Q: What does r²SCAN give for slip by 1/2[110] on the (001) plane in ZnS [#216] (between atomic planes 1.35 Å apart) (remark: not checked against measurements)?
A: The unstable stacking-fault energy, relaxed only along the normal is 1988 mJ/m², the position of the unstable stacking fault as a fraction of the slip vector (normal relaxation only) is 0.5 and the theoretical shear strength from the maximum slope of the γ-surface slip path, with relaxation only perpendicular to the slip plane is 17.66 GPa.

Q: What does r2SCAN-D4//ωB97X-D3(BJ) give for the gas-phase protolysis Ni(CH2CHCH2)Cp + HCOOH → Ni(CH2CHCH2)(HCOO) + CpH (remark: the same calculation in ωB97M-V missed its lab check on activation energies; part of the path wasn't followed, so the barrier may be higher)?
A: The 298 K activation enthalpy for the singlet channel measured from the separated-reactant asymptote is 40.4 kJ mol⁻¹.

Task: estimate the transition-state theory on ωB97M-V//r2SCAN+rVV10 result for the reaction O-Hf(NEtMe)(OH)2* + H2O → O-Hf(OH)3* + HNEtMe (co-reactant's ligand exchange; following O-H* + Hf(NEtMe)4 → O-Hf(NEtMe)3* + HNEtMe and then O-Hf(NEtMe)3* + H2O → O-Hf(NEtMe)2(OH)* + HNEtMe and then O-Hf(NEtMe)2(OH)* + H2O → O-Hf(NEtMe)(OH)2* + HNEtMe; the grafted Hf is bonded to one O and one OH of the surface) on α-cristobalite SiO2(101) with 4.9 single Si-OH groups per nm² (1.63 nm² cell) (remark: r2SCAN+rVV10 missed its lab check on barriers).
Answer: log10 of the rate coefficient in s⁻¹ for crossing the barrier out of the adsorbed state at 100 °C 10.2, log10 of the rate coefficient in s⁻¹ for crossing the barrier out of the adsorbed state at 200 °C 10.6, log10 of the rate coefficient in s⁻¹ for crossing the barrier out of the adsorbed state at 300 °C 10.8 and log10 of the rate coefficient in s⁻¹ for crossing the barrier out of the adsorbed state at 400 °C 11.0

Q: What does harmonic transition-state theory on RPBE//rev-vdW-DF2 give for the elementary step C2H4* → 2CH2* on silicon-terminated IrSi(011) (indexed with b < a < c)?
A: The log10 of the rate constant of the forward reaction in s⁻¹ at 200 °C is -3.1, the log10 of the rate constant of the forward reaction in s⁻¹ at 300 °C is -0.3, the log10 of the rate constant of the forward reaction in s⁻¹ at 400 °C is 1.7, the log10 k_b (s⁻¹ per site, unit coverages) at 300 °C is 2.8 and the log10 γ at 300 °C, γ = reaction probability per gas-surface collision is -13.7.

Q: What does scalar-relativistic r2SCAN give for the calcium–scandium neutral-atom pair in isolation (lowest electronic state found, head-on collision, by centre-of-mass energy) (remark: not checked against measurements)?
A: The turning-point distance for a collision energy of 1 eV is 2.121 Å, the turning-point distance for a collision energy of 3 eV is 1.852 Å, the turning-point distance for a collision energy of 10 eV is 1.549 Å, the turning-point distance for a collision energy of 30 eV is 1.270 Å, the turning-point distance for a collision energy of 100 eV is 0.956 Å and the turning-point distance for a collision energy of 300 eV is 0.717 Å.

Q: What does RPBE-D3//r2SCAN+rVV10 give for ZnEt2 adsorbed on bare wurtzite ZnO(10-10) (coverage 0.54 per nm², intact) (remark: not checked against measurements; at best metastable, as a reacted form is lower in r2SCAN+rVV10)?
A: The adsorption energy (negative if bound) is -1.50 eV.

Q: What does rev-vdW-DF2 give for vanadium on W's site in free-standing monolayer WSSe (Janus 2H) (remark: such values missed their lab check)?
A: The (0/-) acceptor level above the valence band is 0.50 eV, the (0/-) acceptor level below the conduction band is 1.24 eV and the position of the 0/-1 defect transition level relative to E_vac is -5.14 eV.

Task: estimate the B2GP-PLYP-D3(BJ)//ωB97X-D3(BJ) result for the gas-phase dissociative ionization e⁻ + GaMe3(NH3) → GaMe2(NH3)⁺ + CH3 + 2 e⁻ (remark: not checked against measurements).
Answer: 0 K thermochemical limit for the reaction 8.16 eV

Q: What does HSE06-D3(BJ)//r2SCAN+rVV10 give for MoO2Cl2 adsorbed on a full inhibitor layer of trichloro(propyl)silane (bound by Si(nPr)Cl3 + H* → SiC3H7Cl2* + HCl; 2.6 per nm²) on amorphous Si3N4 with 4.3 NH2 and 4.3 NH per nm² (1.16 nm² cell) (remark: not checked against measurements; one patch of a glass that a learned potential made; the slab has a lower form)?
A: The molecular adsorption energy (negative if bound) is -0.66 eV.

Q: What does r2SCAN+rVV10 give for the reaction O-H* + Hf(NMe2)4 → O-Hf(NMe2)3* + HNMe2 (Hf(NMe2)4 = tetrakis(dimethylamido)hafnium) at a full inhibitor layer of ethanol (bound by EtOH + OH* → C2H5O* + H2O; 4.7 per nm²), less one molecule per cell, on a-Ta2O5 (4.7 OH/nm²) (1.27 nm² cell) (remark: not checked against measurements; one patch of a glass that a learned potential made; the slab has a lower form)?
A: The energy change of reaction from isolated reactants to adsorbed products is -2.18 eV and the reaction energy including product desorption, relative to the separated reactants is -1.93 eV.

Q: What does r2SCAN+rVV10//rev-vdW-DF2 give for adsorbed CH3C(CH2)CH3 on Ir(111) (remark: the same calculation in rev-vdW-DF2 missed its lab check on binding energies)?
A: The adsorption Gibbs free energy ΔG_ads(T, p) at T = 200 °C and p = 10 Pa, harmonic approximation is -0.22 eV, the adsorption Gibbs free energy ΔG_ads(T, p) at T = 300 °C and p = 10 Pa, harmonic approximation is 0.05 eV and the adsorption Gibbs free energy ΔG_ads(T, p) at T = 400 °C and p = 10 Pa, harmonic approximation is 0.32 eV.

Task: estimate the PBEsol ΔSCF on r2SCAN+rVV10 geometries result for an O atom (bonded to C, and to Ru of the surface; one of 3 alike) of intact adsorbed tricarbonyl(1,3-cyclohexadiene)ruthenium on uncovered (0001) face of ruthenium (coverage 0.99 per nm²) (remark: its lab check passed, but had no case like this; at best metastable, as a reacted form is lower).
Answer: O 1s XPS peak position on a Fermi-referenced binding-energy scale calibrated with one measured line 531.03 eV

Q: What does r²SCAN give for (311) cleavage of MgAl2O4 [#227] (spinel structure, a cut that shares one atomic plane's atoms between the two sides, with O outermost on both sides) (remark: not checked against measurements; may depend on the slab's thickness)?
A: The Griffith work of fracture after relaxation in a 1×1 in-plane cell (both fracture surfaces together) is 4.14 J m-2.

Task: estimate the HSE06 on r2SCAN geometries result for an O atom (bonded to 1 Ga and 3 Zn; 2.46 Å from the defect) at an O vacancy holding one H (charge -1; as H on metal; the missing O was bonded to 1 In and 3 Zn; nearest metals Zn at 1.6 Å, Zn at 1.8 Å, In at 2.0 Å, Zn at 2.1 Å and Zn at 3.5 Å) in amorphous In-Ga-Zn oxide (In:Ga:Zn = 1:1:4) (remark: such values missed their lab check; a learned potential made the glass; it may ionize in a larger cell; metals trap two of the electrons, and in HSE06 such forms are almost never as stable as charge +1).
Answer: ¹⁷O QCC (C_Q) -3.69 MHz

Task: estimate the HSE06 on r2SCAN geometries result for a Zn atom (neighbours O at 1.92, 1.94, 2.01 and 2.07 Å; H at 1.83 Å; nearest metal Zn at 2.90 Å; 1.83 Å from the defect) at interstitial H (charge 0; as H on metal; nearest metals Zn at 1.8 Å, Ga at 2.2 Å, Zn at 2.4 Å, Zn at 2.6 Å and Ga at 2.7 Å) in a-InGaZnO4 cooled at a rate of 3 × 10¹² K/s (remark: a learned potential made the glass; the isotropic part lacks core polarization; this form is never the stable one in HSE06).
Answer: Fermi contact term a_iso for ⁶⁷Zn -43.3 MHz, principal ⁶⁷Zn HFCC (smallest in magnitude) -29.4 MHz, intermediate-magnitude principal component of the zinc-67 hyperfine interaction -45.8 MHz and ⁶⁷Zn hyperfine tensor eigenvalue of greatest magnitude -54.8 MHz

Task: estimate the rev-vdW-DF2 result for the band of the antisymmetric C-H stretch of CH3 bonded to Si (6 modes per cell) at the reacting site after the step O-H* + SiMe3(NMe2) → O-SiMe3* + HNMe2 on hydroxyl-terminated α-Al2O3(0001) (15.3 μ-OH/nm²) (1.4 nm² cell) (remark: not checked against measurements; the product may have lower forms).
Answer: IR intensity per cell with the field normal to the surface 32 km/mol

Q: What does rev-vdW-DF2 give for the (111) surface of NiAl [Pm-3m] (outer planes as cut: Ni/Al/Ni/Al at depths of 0.0/0.8/1.7/2.5 Å) (remark: not checked against measurements)?
A: The work function is 4.62 eV.
Experimentally, NiAl (Pm-3m) has a work function of 4.8 eV (single crystal, (110) face).

Q: What does HSE06 (partly with r2SCAN force constants) + T-matrix and Boltzmann transport give for a substitutional As atom in cubic diamond (C) (charge +1, no free-carrier scattering, 1e20 defects/cm³) (remark: the same calculation in r2SCAN missed its lab check on dopants that give free carriers; from a small supercell, whose images affect the defect strongly)?
A: The lattice thermal conductivity reduction at 300 K is 75 % and the extra thermal resistivity at T = 300 K is 1.2 m K/kW.

Task: estimate the transition-state theory on rev-vdW-DF2//r2SCAN+rVV10 result for the ligand transfer F* + BCl3 → Cl* + BFCl2, which hands Cl to a top In atom (originally bonded to 6 F; already with 1 Cl in place of as many F) on InF3(01-12) (1.17 nm² cell) (remark: r2SCAN+rVV10 missed its lab check on barriers).
Answer: log10 of the pseudo-first-order rate constant in s⁻¹ per free site, from the gas at 1 Torr and 250 °C 0.2, log10 of the pseudo-first-order rate constant in s⁻¹ per free site, from the gas at 1 Torr and 350 °C 0.4, log10 of the unimolecular rate constant in s⁻¹ at 150 °C, adsorbed state to transition state 1.2, log10 of the unimolecular rate constant in s⁻¹ at 250 °C, adsorbed state to transition state 3.4 and log10 of the unimolecular rate constant in s⁻¹ at 350 °C, adsorbed state to transition state 4.9

Q: What does r2SCAN ΔSCF give for an O atom (bonded to 3 Hf at 2.07 to 2.23 Å and 1 La at 2.30 Å; bonded to the added La; 4.8 Å into the monoclinic HfO2(010) from the electrode's outer plane) at La on Hf's site (3.0 Å into the monoclinic HfO2(010) from the electrode's outer plane) in a stack of monoclinic HfO2(010) between TiN(001) electrodes with 7.5 more O per nm² (remark: atoms' shifts narrowly missed their lab check; one small model of the interface; includes a wider rearrangement of the stack)?
A: The O 1s binding energy shift with respect to the same atom without the defect is -0.91 eV.

Task: estimate the transition-state theory on HSE06-D3(BJ)//r2SCAN+rVV10 result for the reaction SiH3CH3(g) → SiH2CH3* + H* (dissociative adsorption) at neighbouring atoms of two dimers in one row (bare Ge and bare Ge) on 2×1 reconstruction of the clean Si(001) surface (2.36 nm² cell) (remark: r2SCAN+rVV10 missed its lab check on barriers; a state with two lone dangling bonds may have a lower, spin-polarized form).
Answer: log10 of the rate coefficient in s⁻¹ for crossing the barrier out of the adsorbed state at 800 °C 9.0 and log10 of the rate coefficient in s⁻¹ for crossing the barrier out of the adsorbed state at 1000 °C 9.5

Q: What does PBE0-D3(BJ)/SMD//B3LYP-D4 give for the aqueous cleavage of the Si-O bond of SiF-O at a corner of the cage Si4O6, whose other corners bear H (a cluster model of SiO2) by HF2⁻ (3 further explicit waters, etchant at 1 mol/L, associative path) (remark: this method missed its lab check)?
A: The complexation free energy at 25 °C (reactant complex minus separated reactants) is 33.9 kJ mol⁻¹, the free energy of the Si–F bond-forming transition state TS1 relative to the isolated reactants at 25 °C is 37.7 kJ mol⁻¹, the free-energy difference at 25 °C (first intermediate, an adduct, minus separated reactants) is -6.4 kJ mol⁻¹, the ΔG(TS2, Si–F formation + H transfer) vs. separated reactants at 25 °C is 6.1 kJ mol⁻¹, the ΔG of the second intermediate vs. separated reactants (adduct, 25 °C) is -23.3 kJ mol⁻¹ and the product-complex free energy at 25 °C, referenced to the free reactants is -83.3 kJ mol⁻¹.

Task: estimate the r2SCAN+rVV10 result for a short-circuited RuO2(110)/P4mm-BaTiO3(001)/RuO2(110) heterostructure with O-terminated RuO2 at both interfaces (11 cation planes thick, ending in TiO2, rutile RuO2 strained to fit the film, abrupt single-domain model, planes counted from the interface that the polarization points away from) (remark: not checked against measurements).
Answer: Bader charge averaged over the cations in cation plane 7 2.28 e, Bader charge averaged over the cations in cation plane 8 1.56 e, Bader charge averaged over the cations in cation plane 9 2.28 e, Bader charge averaged over the cations in cation plane 10 1.57 e and Bader charge averaged over the cations in cation plane 11 2.22 e

Task: estimate the collision-limit rate theory on r2SCAN-D4//ωB97X-D3(BJ) result for the gas-phase protolysis HfF4 + N2H4 → Hf(NH2NH)F3 + HF (remark: the same calculation in ωB97M-V missed its lab check on rates; no saddle was found, and the real rate may be far lower; a second search found a slower path, over a saddle).
Answer: common logarithm of an upper bound on the second-order rate coefficient in cm³ molecule⁻¹ s⁻¹ at 100 °C in the infinite-pressure limit -18.6, common logarithm of an upper bound on the second-order rate coefficient in cm³ molecule⁻¹ s⁻¹ at 200 °C in the infinite-pressure limit -16.7, common logarithm of an upper bound on the second-order rate coefficient in cm³ molecule⁻¹ s⁻¹ at 300 °C in the infinite-pressure limit -15.4 and common logarithm of an upper bound on the second-order rate coefficient in cm³ molecule⁻¹ s⁻¹ at 400 °C in the infinite-pressure limit -14.4

Task: estimate the vdW-DF2 result for CH2 adsorbed on the clean Cu(111) surface (coverage 1.14 per nm², intact).
Answer: minimum C-Cu distance between adsorbate C and surface Cu 2.03 Å

Q: What does optB88-vdW//r2SCAN+rVV10 give for the reaction HfCl4 → HfCl3* + Cl* at a full inhibitor layer of p-toluidine (bound by toluidine → C7H8N* + ½ H2; 2.0 per nm²) on bare W(110) (1.48 nm² cell) (remark: not checked against measurements; an unconfirmed saddle)?
A: The E_TS relative to the separated reactants is -0.19 eV, the activation barrier from the adsorbed state is 1.13 eV and the change in transition-state energy on inhibition, inhibited minus uninhibited, most favourable site on each surface is 2.26 eV.

Q: What does r2SCAN+rVV10 give for monoclinic (P21/c) HfO2 with Al on 12.5% of the cation sites, Ge on 6.25% of the cation sites and compensating vacancies on 3.12% of the O sites (stress-free, one quasi-random Hf26Al4Ge2O62 cell) (remark: not checked against measurements)?
A: The B_H is 200 GPa and the isotropic aggregate shear modulus, (G_V + G_R)/2 is 87 GPa.

Task: estimate the ωB97M-V//ωB97X-D3(BJ) result for the gas-phase dissociative electron attachment e⁻ + GeEt2 → GeEt⁻ + C2H5 (remark: not checked against measurements).
Answer: 0 K thermochemical limit for the reaction 1.78 eV

Q: What does HSE give for an interstitial Sc atom in diamond cubic Si [#227] (charge +2, spin 1/2, about C3v symmetry, nucleus: Sc with 10 Si at 2.49 to 2.83 Å, part of the defect and with the most spin) (remark: not checked against measurements)?
A: The e²qQ/h of ⁴⁵Sc is 8.18 MHz and the EFG asymmetry parameter η is 0.00.

Q: What does HSE06 ΔSCF on r2SCAN geometries give for an oxygen divacancy in ordered Hf0.5Zr0.5O2 [#7] (polar orthorhombic phase, Hf and Zr in alternate (001) planes, charge +2, on the O site with 2 Hf at 2.04 to 2.13 Å and 1 Zr at 2.17 Å and the O site with 2 Hf at 2.12 to 2.24 Å and 2 Zr at 2.15 to 2.26 Å, atom: O with 2 Hf at 2.09 to 2.72 Å and 2 Zr at 2.12 to 2.30 Å, 2.3 Å from the defect) (remark: such values missed their lab check)?
A: The O 1s core-level shift relative to the same site in the perfect crystal is 0.68 eV and the O 1s core-level shift with respect to the site-averaged pristine bulk value is 0.45 eV.

Q: What does CCSD(T)//ωB97X-D3(BJ) give for the gas-phase electron–RuH2F collision process yielding the RuHF⁺ fragment ion, a neutral H atom and 2 free electrons (remark: not checked against measurements; a species has a lower, rearranged form)?
A: The 0 K thermochemical limit for the reaction is 11.27 eV.

Q: What does r²SCAN give for a single Cu interstitial in densified amorphous SiO2 (charge +2, mean over cells' lowest sites) (remark: this method missed its lab check; the glass is a bond-switching model)?
A: The distance between Cu and the closest atom is 1.96 Å.